DFT results

Sn2SSe3 [C2/m] was studied in PET-MAD-S 1.6+D3(BJ) (machine-learned potential), where its min. optical phonon freq. at Γ (imag. as negative) equals 37.64 cm-1. NbTa₂TiO₈ [P-1, no. 2] was studied in MACE-MPA-0 (machine-learned potential) (remark: doubtful: the cell and its end members may not have kept one structure), where its NbTi₃O₈–NbTa₃O₈ mixing energy (C2/m endmembers as reference) equals -24.21 meV per atom. A neutral Mo vacancy in MoWO6 [P4mm] (32-atom cell) was studied in DFT-PBEsol, where its total magnetic moment per cell equals 0.000 μ_B and its largest atomic spin magnetic moment equals 0.000 μ_B. Within DFT-PBEsol, the N(S) defect in CdBe₃SSe₃ [R3m, no. 160] (1 of 4 replaced) is found to have a theoretical widest band gap in the vicinity of the Fermi level of 2.321 eV and a theoretical E_LUMO − E_HOMO of 0.000 eV. Within HSEsol, the (110) surface of chalcopyrite AgInSe2 [I-42d] (10.9 Å film) is found to have an ionization energy of 6.30 eV. 1T-SnSe2 [P-3m1] was studied in LAK, where its theoretical direct band gap equals 1.648 eV. In the lab, SnSe2 (P-3m1) shows a smallest direct gap of 1.62 eV (CdI2 type (C6), direct transition, optical absorption). Within HSE06@PBE, the (11-20) surface of w-BN [P63mc] (6.4 Å film) is found to have a theoretical direct band gap of 5.491 eV. When BN (hexagonal (layered), P63/mmc) is measured, the smallest direct gap is 6.42 eV (film, 300 K, photocurrent excitation spectroscopy). Within HSEsol, a (110)-oriented surface of ordered Rb₀.₅K₀.₅Cl [P4/mmm, no. 123] (9.4 Å slab) is found to have an ionization energy of 7.07 eV.